Simulation summary

PET-OMat-S (machine-learned potential) predicts that TaNbRu₆ in No. 123 (+0.75% biaxial strain in the (100) plane) has an average volume per atom of 14.9 Å^3/atom.
PBEsol predicts that Cu2ZnGeTe4 in I-42m (-0.5% biaxial strain in the (001) plane) has an average volume per atom of 26.4 Å^3/atom.
PET-OMat-S (machine-learned potential) gives CoCu₄ in No. 2 an average volume per atom of 11.6 Å^3/atom.
PET-OMat-S (machine-learned potential) predicts that ZrTi₃O₈ in No. 21 (-3% uniaxial strain along [001]) has an average volume per atom of 12.4 Å^3/atom.
PBE predicts that Mo₂Ni₆P₃ in No. 59 has an average volume per atom of 11.7 Å^3/atom.
rev-vdW-DF2 predicts that Pb₄C₃Ge in No. 38 (-3% biaxial strain in the (010) plane) has an average volume per atom of 22.2 Å^3/atom.
PET-OMAD-S (machine-learned potential) predicts that Nb₂AsP in No. 44 (-0.75% biaxial strain in the (001) plane) has an average volume per atom of 16.3 Å^3/atom.
PET-OMAD-S+D3(BJ) (machine-learned potential) predicts that BaSrTi2O6 in Pmm2 (at 9 GPa) has an average volume per atom of 11.4 Å^3/atom.
PET-OMat-S (machine-learned potential) predicts that Pb₃SnTi₂O₉ in No. 25 (+3.6% biaxial strain in the (010) plane) has an average volume per atom of 15.2 Å^3/atom.
PBE predicts that Li2MgSi2O6 in R-3 has an average volume per atom of 10.6 Å^3/atom.
PBE gives NaLiCu₂O₂ in No. 71 (remark: doubtful: the cell isn't fully relaxed) an average volume per atom of 14.2 Å^3/atom.
PET-OMat-S (machine-learned potential) gives Ni₃RhAl₄ in No. 229 an average volume per atom of 12.5 Å^3/atom.
MACE-MPA-0 (machine-learned potential) gives brookite (TiO₂) (-1.2% biaxial strain in the (001) plane) an average volume per atom of 10.9 Å^3/atom. When unstrained TiO2 (Pbca) is measured, the volume is 10.72 Å³/atom (diffraction).
PBEsol predicts that cubic perovskite CaHfO3 in Pm-3m has an average volume per atom of 13.6 Å^3/atom.
PBE predicts that SnBi₂Te₄ in No. 119 has an average volume per atom of 36.1 Å^3/atom.
GFN1-xTB (tight binding) predicts that BN in No. 216 (-2.4% biaxial strain in the (001) plane) has an average volume per atom of 5.7 Å^3/atom. Measurements on unstrained BN (F-43m) find a volume of 5.91 Å³/atom (diffraction).
SevenNet-0 (machine-learned potential) gives WMoN2 in P-3m1 (+1% biaxial strain in the (11-20) plane) an average volume per atom of 10.4 Å^3/atom.
PBEsol gives NbCrSe₂ in No. 187 (+1% biaxial strain in the (10-10) plane) (remark: not the ground state) an average volume per atom of 20.7 Å^3/atom.
PBEsol gives Ca₂AuAs in No. 225 (-1.5% biaxial strain in the (110) plane) an average volume per atom of 22.4 Å^3/atom.
LDA predicts that PbCd4S4Se in I-4m2 has an average volume per atom of 26.4 Å^3/atom.
PET-OMat-S (machine-learned potential) predicts that MgSb₂ in No. 11 has an average volume per atom of 27.3 Å^3/atom.
rev-vdW-DF2 gives GeSi3C6 in R3m an average volume per atom of 10.2 Å^3/atom.
PBEsol gives GaAlBN₃ in No. 156 (at 2.5 GPa) an average volume per atom of 9.2 Å^3/atom.
PBEsol predicts that HfW₂MoN₄ in No. 164 (+1.2% biaxial strain in the (11-20) plane) has an average volume per atom of 10.4 Å^3/atom.
CHGNet 0.3.0 (machine-learned potential) gives B₂SbAs in No. 6 an average volume per atom of 16.2 Å^3/atom.
LDA gives fluorite-type NiSi₂ (-1.5% uniaxial strain along [001]) an average volume per atom of 12.6 Å^3/atom. Measurements on unstrained NiSi2 (Fm-3m) find a volume of 13.17 Å³/atom (diffraction).
PBEsol predicts that Mo₃P in No. 121 (-2.25% uniaxial strain along [001]) has an average volume per atom of 14.1 Å^3/atom. When unstrained Mo3P (I-42m) is measured, the volume is 14.46 Å³/atom (173 K, diffraction).
RPBE gives NaYO2 in I41/amd an average volume per atom of 14.2 Å^3/atom. When NaYO2 (C2/c) is measured, the volume is 13.62 Å³/atom (diffraction).
PBE gives AuInPtSn in No. 216 an average volume per atom of 20.3 Å^3/atom.
optB88-vdW gives HfW₄NbC₆ in No. 156 an average volume per atom of 11.1 Å^3/atom.
PET-OMat-S (machine-learned potential) gives HFeO₂ in No. 2 an average volume per atom of 9.2 Å^3/atom. Experiment gives HFeO2 (Cmc21) a volume of 9.31 Å³/atom (diffraction).
GFN1-xTB (tight binding) gives GeC in No. 194 (remark: doubtful: it relaxed to a cell whose proportions differ from the given one's by over 8%) an average volume per atom of 19.2 Å^3/atom.